Computed values

In5AlAs4Sb2 [P3m1], neutral In_As defect (site 2 of 4), 36-atom host supercell / HSE06 (remark: doubtful: a hybrid seldom loses a moment, so this one has probably kept a false state from its start) / theoretical energy gap between occupied and unoccupied states 0.000 eV / total spin magnetic moment of the cell 0.000 μ_B / largest local spin magnetic moment μ_spin 0.000 μ_B
Sc4AuAg2In [R-3m] / AM05 / DOS near EF (about ±0.4 eV) 0.905 states/eV per atom
Zr4CoPt [I422], (100)-oriented surface, 6.5 Å thin film / r2SCAN / work function Φ 2.96 eV
La4Co2Si3Ge [Cm] / r2SCAN / formation energy -0.64 eV/atom
ScCuGe [P31m], Al substituting for Ge (next to 3 Cu and 6 Sc), 1 in 9 / HSE06 / DOS near EF (about ±0.4 eV) 0.200 states/eV per atom
YFe2GeP [I4mm], S_P defect, substitution level 1/5 / HSE06 / DOS near EF (about ±0.4 eV) 0.313 states/eV per atom
CoCu5 [Pm] / r2SCAN / magnetic moment per atom 0.29 μB per atom
Ti2CuH2 [I4/mmm] / PBEsol / cell volume per atom 9.8 Å³ per atom
MgIr2In [Fm-3m], Ca_Mg defect, substitution level 1/8 / PBEsol / substitutional energy 0.69 eV
CuGe2P3 [Imm2] / HSE06 (remark: doubtful) / theoretical bandgap energy 0.33 eV [observed: CuGe2P3 (phase not stated): band gap 0.9 eV (298 K)]
Cd2SeTe [P4/nmm], (100)-oriented surface, 8.3 Å thin film / HSE06 / theoretical bandgap energy 1.71 eV
Rh14SiGe [Fmm2] / MACE-MPA-0 (machine-learned potential) / bulk modulus 268 GPa
AsP [C2/m], freestanding sheet, number of layers: 3 / vdW-DF / electron affinity (EA) 4.19 eV
SrAuAs [I41md], (100) surface, 8.8 Å film / MACE-MPA-0 (machine-learned potential) / specific surface energy 0.77 J m-2
HgSe (mercury selenide) [Pmmn], (100)-oriented surface, 4.3 Å thin film / HISS+SOC / IP 6.27 eV [observed: HgSe (F-43m): ionisation energy 5.8 eV (photoelectric threshold)]
BaSrAg2Sb2 [P-3m1] / PBEsol / theoretical energy gap between occupied and unoccupied states 0.000 eV
NiAgCu2Al6 [P3m1], (11-20)-oriented surface, 8.3 Å thin film / r2SCAN+rVV10 / work function Φ 4.73 eV
Mg2NiBr6 [C2/m] / HSE06+D3 / cell volume per atom 26.4 Å³ per atom
body-centered cubic tungsten / HSE06 / cell volume per atom 15.8 Å³ per atom [observed: volume 15.85 Å³/atom (298 K, diffraction)]
Pd2NiAu [P4/mmm] / PBEsol+SOC / DOS near EF (about ±0.2 eV) 1.125 states/eV per atom / largest local spin magnetic moment μ_spin 0.848 μ_B / largest absolute orbital contribution to an atom's magnetic moment 0.092 μ_B
WMo3S2Te6 [Imm2] / HSE06 / theoretical widest band gap in the vicinity of the Fermi level 0.834 eV / theoretical energy gap between occupied and unoccupied states 0.834 eV
Sr2AuGe3 [Fmmm], Zn substituting for Au, 1 in 4 / PBEsol / substitutional energy 0.87 eV
Pd6Bi5AsSb2 [P1], well-separated dopants / MS-B86bl / DOS near EF (about ±0.4 eV) 0.455 states/eV per atom
ScZrSnC [P-6m2] / r2SCAN / formation energy -0.88 eV/atom
wurtzite silicon carbide / r2SCAN / cell parameter a 3.074 Å / unit-cell parameter c 5.047 Å / ρ 3.223 g/cm^3 / mean nearest-neighbour distance 1.882 Å / mean interatomic distance between carbon and its 4 nearest neighbouring atoms 1.886 Å [observed: a = 3.081, c = 5.039 Å (α, wurtzite), density 3.2 g/cm³ (2H wurtzite, single crystal, X-ray density, X-ray diffraction)]
MgNbCo2, (110) film, about 11 Å thick, with Ga for the outermost Mg / HSEsol / magnetic moment per atom 0.52 μB per atom
Mg6RhAg2 [P-3m1] / PBEsol / DOS near EF (about ±0.2 eV) 0.378 states/eV per atom / modulus of rigidity (Hill average) 21.80 GPa / Young's modulus (Voigt–Reuss–Hill average) 58.51 GPa / single-crystal elastic constant C11 121.8 GPa / single-crystal elastic constant C12 46.71 GPa / single-crystal elastic constant C13 24.54 GPa
Au2PdSn [I-4m2], (100)-oriented surface, 8.2 Å thin film / LDA (remark: doubtful) / DOS near EF (about ±0.2 eV) 0.468 states/eV per atom
CrRh2 [Cmcm], (001) surface, 10.5 Å film / PBEsol / work function Φ 5.09 eV
LaRhAl2 [Cmcm] / HSE06 / theoretical bandgap energy 0.00 eV
HfWNbC3 [P3m1], N_C defect (next to 3 Hf and 3 W), with 16.7% nitrogen / PBEsol / DOS near EF (about ±0.4 eV) 0.340 states/eV per atom
Zn2Cd4S5Se [P1] / AM05 / conduction-band effective mass 0.13 m₀